Calculated properties

formula & space group & system & method & remark & volume [Å^3/atom] & measured \\
\hline
ZnSc2In & Pmmm & - & MS-B86bl & - & 20.7 & - \\
SnSiGe$_{2}$S$_{4}$Se$_{4}$ & C2/m & - & r2SCAN+D3(BJ) & - & 21.8 & - \\
VPdNi2Ge2 & P4mm & - & SevenNet-0 (machine-learned potential) & - & 13.7 & - \\
MoW$_{2}$SiC$_{4}$ & P3m1 & - & r2SCAN-L & - & 12.2 & - \\
CuPtTi & P4/nmm & - & r²SCAN & - & 14.5 & - \\
HIrSSe & R3m & - & HSE06 & - & 18.6 & - \\
KTl3F4 & Pm & - & r²SCAN & - & 21.2 & - \\
MoZrHfN$_{2}$ & R3m & - & LDA & - & 12.6 & - \\
Hf$_{3}$BN$_{2}$ & Immm & (001) biaxial strain, ε = -2.25% & CHGNet 0.3.0 (machine-learned potential) & - & 12.2 & - \\
Ga$_{3}$SrBa$_{2}$ & P-1 & - & PET-OMAD-S (machine-learned potential) & - & 36.4 & - \\
W & Ibam & - & MACE-MPA-0 (machine-learned potential) & - & 16.6 & W (Im-3m): volume = 15.85 Å³/atom (298 K, diffraction) \\
Co$_{2}$TiSc & I4/mmm & - & r²SCAN & doubtful & 14.4 & - \\
MoZrHfTe$_{6}$ & P3m1 & - & rev-vdW-DF2 & - & 29.0 & - \\
Cu$_{3}$MgB & Amm2 & - & MACE-MPA-0 (machine-learned potential) & - & 12.7 & - \\
tetragonal Cs2TaOCl5 & I4mm, tetragonal & - & TM & - & 28.6 & - \\
CaGeSeO6 & P312 & - & LDA & - & 11.4 & - \\
NbSrNO$_{2}$ & I4cm & - & r²SCAN & - & 13.4 & - \\
HfIrCuAl & F-43m & - & r²SCAN & - & 15.3 & - \\
AlBN$_{2}$ & P-4m2 & - & GGA-PBEsol & - & 8.1 & - \\
Sn$_{6}$STe$_{5}$ & P-3m1 & - & MACE-MPA-0 (machine-learned potential) & - & 31.3 & - \\
gamma-GaSe & R3m & +0.8% axial strain in the [1-100] direction & r2SCAN+D3(BJ) & - & 24.6 & unstrained GaSe (P63/mmc): volume = 24.13 Å³/atom (diffraction) \\
Mo$_{4}$Ti$_{3}$ & R3m & - & r²SCAN & - & 15.8 & - \\
Hf$_{2}$La$_{2}$O$_{5}$Se$_{2}$ & I4/mmm & - & LDA & - & 17.7 & - \\
cinnabar HgTe & - & - & r²SCAN & - & 32.8 & HgTe (F-43m): volume = 33.70 Å³/atom (diffraction) \\